Simulation summary

Calculations on B2 ruthenium monoaluminide (under uniaxial strain of +2% in the [111] direction) with PET-OMAD-S (machine-learned potential) yield a volume per atom of 13.3 A^3/atom. As measured, unstrained RuAl (Pm-3m) has a volume of 13.39 Å³/atom (diffraction).
With LDA, we obtain for PdAuSn₄Sb₄ in C222 a N(E) within ~0.2 eV of EF of 0.473 states/eV per atom.
With PBE, we obtain for cubic SrHfO3 in Pm-3m (remark: without LO-TO splitting) a maximum zone-center phonon frequency (no LO-TO splitting) of 569 cm-1.
With revPBE+D3(BJ), we obtain for Ga₅P₄Sb in I4̄m2 a calculated bandgap energy of 0.83 eV.
Calculations on KVSO₆ in P2₁2₁2₁ (+1.8% shear, axes [100] and [010]) with LDA yield a hole conductivity effective mass (directional harmonic mean) of 9.113 m_0, a strain energy of 0.213 meV per atom and a shearing stress (τ) of 0.280 GPa.
With LDA, we obtain for CdGeSe₂ in I4/mcm (remark: doubtful: it relaxed to a cell whose proportions differ from the given one's by over 8%) a volume per atom of 22.5 A^3/atom.
With PBEsol, we obtain for Ni₄TiSiO₈ in F4̄3m (using the Ni₄TiGeO₈ cell parameters) (remark: without LO-TO splitting) a maximum zone-center phonon frequency (no LO-TO splitting) of 725 cm-1.
With revPBE, we obtain for a sheet of ScSbSe2Te (remark: doubtful) a valence band maximum below the vacuum level of 4.73 eV.
With LDA, we obtain for ZrIr₄Al in F4̄3m a ΔHf of -0.37 eV atom⁻¹.
Calculations on Si₂GeSn in Cm with PBE yield a volume per atom of 25.2 A^3/atom.
Calculations on Ge₃Si₃N₈ in C2 (+2% equibiaxial strain in (010), other strain components zero) with HSE06@PBE yield a calculated lowest direct bandgap of 3.869 eV.
With PET-OMAD-S (machine-learned potential), we obtain for HfTa2Nb2C5 in Cm (+1.6% biaxial strain in the (001) plane, other dimensions held) a strain energy of 11.35 meV per atom and an average in-plane stress (σxx + σyy)/2 (tensile > 0) of 9.835 GPa.
Calculations on V₂CoNiSi₂ in R3m with PBEsol yield a calculated bandgap energy of 0.00 eV.
Calculations on TiTaRu₂ in Fm3̄m (12 GPa) with PBE yield a lattice parameter a of 6.160 Å, a calculated density of 12.25 g/cm^3, a mean nearest-neighbour (NN) spacing of 2.667 Å, a smallest first-neighbour distance of titanium of 2.667 Å, a maximum first-shell Ti–neighbour separation r_max of 2.667 Å and a relative volume change of -4.543 %.
With optB88-vdW, we obtain for a nanosheet of stannic selenide (isotropic in-plane strain of +6%) (remark: without LO-TO splitting) a maximum zone-center phonon frequency (no LO-TO splitting) of 222 cm-1.
Calculations on B2 MgLu with r²SCAN yield a bulk elastic modulus of 48 GPa.
With PET-OMat-S (machine-learned potential), we obtain for TaVO₅ in Pm (6 GPa) a volume per atom of 12.2 A^3/atom. Experimentally, TaVO5 (Pnma) at ambient pressure has a volume of 16.19 Å³/atom (diffraction).
With PBEsol, we obtain for HgS in P63mc (-1.5% biaxial strain in the (10-10) plane) a volume per atom of 25.2 A^3/atom. In the lab, unstrained HgS (F-43m) shows a volume of 25.05 Å³/atom (diffraction).
Calculations on In2SeS in P3m1 (P3m1 order with 33% unlike pairs) with PET-OMat-S+D3(BJ) (machine-learned potential) yield a volume per atom of 27.9 A^3/atom.
With PBE+D3, we obtain for HgZnSnS₄ in I4̄ (remark: doubtful: it includes the strain energy of another functional's geometry) a ΔHf of -0.49 eV atom⁻¹.
With LAK, we obtain for CuIn in P6̄m2 a volume per atom of 18.8 A^3/atom.
Calculations on ZrSn₂S₂Se₄ in P3m1 (using the TiSn₂S₂Se₄ cell parameters) with rev-vdW-DF2 yield a mean nearest-neighbour (NN) spacing of 2.659 Å and an average Zr-site bond length (6 nearest neighbors) of 2.682 Å.
With AM05, we obtain for Zn5SeTe4 in R3m a CBM effective mass of 0.10 m_0.
With PET-MAD-S 1.6 (machine-learned potential), we obtain for Ruddlesden-Popper Sr₂ZrO₄ in I4/mmm (biaxially strained by +1.6% in the (001) plane) a strain energy of 5.896 meV per atom and an average in-plane stress (σxx + σyy)/2 (tensile > 0) of 3.688 GPa.
With LDA+U, we obtain for Sr₂TiNbO₆ in P4/mmm (under uniaxial strain of +0.8% in the [110] direction) a N(E) within ~0.2 eV of EF of 0.196 states/eV per atom.
Calculations on NaMgAs in P4/nmm (biaxially strained by -1.5% in the (001) plane) with PBEsol (remark: doubtful) yield a static εr of 16.3.
With PET-MAD-S 1.6 (machine-learned potential), we obtain for Mg₅ZnP₂BiAs in Amm2 a softest optical mode frequency at q = 0 (negative if unstable) of -104.1 cm-1.
With PBE, we obtain for AlLi in P6̄m2 (remark: without LO-TO splitting) a maximum zone-center phonon frequency (no LO-TO splitting) of 405 cm-1.
Calculations on Sr₂TiPbO₆ in Fm3̄m with SevenNet-0 (machine-learned potential) yield a volume per atom of 13.8 A^3/atom.
Calculations on K₂NaGaP₂ in Ibam (under uniaxial strain of +3% in the [010] direction) with PBE yield a maximum first-shell P–neighbour separation r_max of 2.485 Å and a mean lateral strain ε_lat of -0.785 %.
Calculations on Li₂VSe₂ in P4̄m2 (alternating spin-up and spin-down (110) planes) with PBEsol yield a total magnetic moment per atom of 0.00 μ_B/atom.
Calculations on rocksalt tantalum(IV) carbide with PBE yield an elastic stiffness coefficient c44 of 178.2 GPa. In experiments on TaC (Fm-3m), the C44 is 153 GPa (B1, single crystal, ultrasonics).